LiNbSO (Pmm2, No. 25) by r2SCAN+rVV10 => computed band gap 0.00 eV
Ga5AlP6 (P3m1), -1% uniaxial strain along [1-100] by DFT (PBEsol) => computed band gap 1.22 eV
GeSi₃C₃Sn (Pm, No. 6), at a pressure of 7.5 GPa by r2SCAN meta-GGA => computed band gap 0.00 eV
BPS₄ (I222, No. 23), +3.6% biaxial strain in (001), no Poisson relaxation by HSE06@PBE => computed band gap 3.24 eV; vs experimental value: unstrained BPS4 (alloy, Ibam): band gap = 3.3 eV (UV-vis-NIR spectroscopy)
LiCuBr₂ (P-4m2, No. 115), +0.75% isotropic strain within the (001) plane by B3PW91 => computed band gap 2.99 eV
ZrSi₃O₈ (P2/m, No. 10) by r2SCAN0 => computed band gap 4.05 eV
MgCdZnO₃ (P3m1, No. 156), +2% isotropic strain within the (11-20) plane by GW (G₀W₀@PBE) => computed band gap 2.09 eV
Mn3Co6In2Sb (P-3m1) by DFT (PBEsol) => computed band gap 0.00 eV